Calculated properties

We ran DFT-r2SCAN on Eu₃VO₆ [Cmc2₁] and found that its net magnetic moment is 2.0 μB per atom. We ran DFT-r2SCAN on MnPtGe [P6̄m2] and found that its net magnetic moment is 1.3 μB per atom. Experimentally, MnPtGe (P-62c) has a saturation moment per atom of 1.1 μB (powder, 1.8 K, SQUID magnetometry). When Zr2Ti3Ga4 [P21/c] is calculated with DFT-r2SCAN, the net magnetic moment is 0.0 μB per atom. When La₄FeSi [P1̄] is calculated with DFT-r2SCAN, the net magnetic moment is 0.3 μB per atom. When Sc₃Mg₂Ni₂ [Cmmm] is calculated with DFT-r2SCAN, the net magnetic moment is 0.0 μB per atom. When CsRuF₅ [C2/c] is calculated with DFT-r2SCAN, the net magnetic moment is 0.0 μB per atom. When RbCrP2Se3S4 [C2] is calculated with r2SCAN+rVV10, the net magnetic moment is 0.0 μB per atom. When Pt2GaCrO8 [Cmmm] is calculated with DFT-r2SCAN, the net magnetic moment is 0.1 μB per atom. We ran r2SCAN+U on Co₂GeO₃ [P1̄] and found that its net magnetic moment is 0.0 μB per atom. When Ba6In2NF [Fm-3m] is calculated with r2SCAN+rVV10, the net magnetic moment is 0.2 μB per atom. When K₃PuCl₆ [R3̄] is calculated with r2SCAN+rVV10, the net magnetic moment is 0.5 μB per atom. We ran DFT-r2SCAN on FeRu₄Ir₄ [I4/mmm] and found that its net magnetic moment is 0.2 μB per atom.